Calculations on TaCo2Al5 (I4/mmm) with DFT-PBEsol yield an elastic modulus C33 of 256.7 GPa, an elastic modulus C44 of 116.2 GPa, a polycrystalline Poisson's ratio ν (Hill average) of 0.217, a longitudinal sound speed in the polycrystalline material of 6.724 km s⁻¹, a transverse acoustic velocity vT in polycrystalline form of 4.040 km s⁻¹ and a Debye temperature from elastic constants of 559.3 K. Calculations on Bi2O2Se (bismuth oxyselenide) (I4/mmm, no. 139) with DFT-r2SCAN yield a me* of 0.18 m_0. When it is measured, the electron mass is 0.13 m_e (in the basal plane, Shubnikov-de Haas oscillations). With SevenNet-0+D3(BJ) (machine-learned potential), we obtain for W2MoSe4Te2 (P3m1) (-0.75% biaxial strain in the (0001) plane) a total energy per atom referenced to zero strain of 1.524 meV per atom and an average of the two in-plane principal stresses (tension taken as positive) of -1.506 GPa. With WC, we obtain for lead molybdenum oxide (Pb3MoO6) (C2/m, no. 12) ((001) in-plane biaxial strain of -3%, no out-of-plane cell relaxation) a me* of 0.59 m_0. With PET-OMat-S (machine-learned potential), we obtain for intermetallic Ce2PdIn8 (P4/mmm, no. 123) (+3% strain applied along the [100] axis) a mean atomic volume of 26 A^3/atom. With rMS-RPBEl, we obtain for intermetallic HfPdRuGa (F-43m, no. 216) (with the lattice vectors of HfPdNiGa) an average DOS within approximately ±0.2 eV of the Fermi level of 0.630 states/eV per atom and a mean magnitude of the group velocity on the Fermi surface of 4.187 10⁵ m/s. Calculations on SrMnBi2 (I-4m2) (at 6 GPa) with rVV10 yield a net magnetic moment μ of 0.0 μB per atom. Calculations on intermetallic Ti4Cu3 (I4/mmm, no. 139) with DFT-r2SCAN yield an average DOS within approximately ±0.2 eV of the Fermi level of 0.589 states/eV per atom. With r²SCAN50, we obtain for InLiGeSe4 (I-4, no. 82) a theoretical E_gap of 4.9 eV. With rSCAN, we obtain for barium scandium iron oxide (BaSc2FeO6) (R-3, no. 148) a net magnetic moment μ of 0.2 μB per atom. With DFT-PBEsol, we obtain for cobalt iridium germanide (CoIrGe2) (P2_1, no. 4) (+0.8% strain applied along the [001] axis) a mean atomic volume of 13 A^3/atom. Calculations on Zn2AgCu3Si2Te8 (C2, no. 5) with DFT-HSE06 yield an a-axis lattice constant of 8.530 Å, a lattice parameter b of 12.15 Å, a c of 8.534 Å, a crystal density of 5.654 g/cm³, a mean nearest-neighbor separation of 2.578 Å and a lattice angle β of the conventional cell of 90.01 °. With optPBE-vdW, we obtain for intermetallic Rh2Al3 (P-3m1, no. 164) an average DOS within approximately ±0.2 eV of the Fermi level of 0.570 states/eV per atom. Calculations on zirconium hafnium palladium silicide (ZrHfPd2Si4) (Pm, no. 6) with PET-OMAD-S (machine-learned potential) (remark: without LO-TO splitting) yield a top zone-centre optical mode of 427 cm^-1. With DFT-r2SCAN, we obtain for intermetallic NbVRh6 (P-6m2, no. 187) (with the lattice vectors of NbVNi6) a theoretical E_gap of 0.0 eV. With r²SCANh, we obtain for AuSb3O6 (P2/m, no. 10) (at p = 10 GPa) a theoretical min. direct gap of 1.516 eV.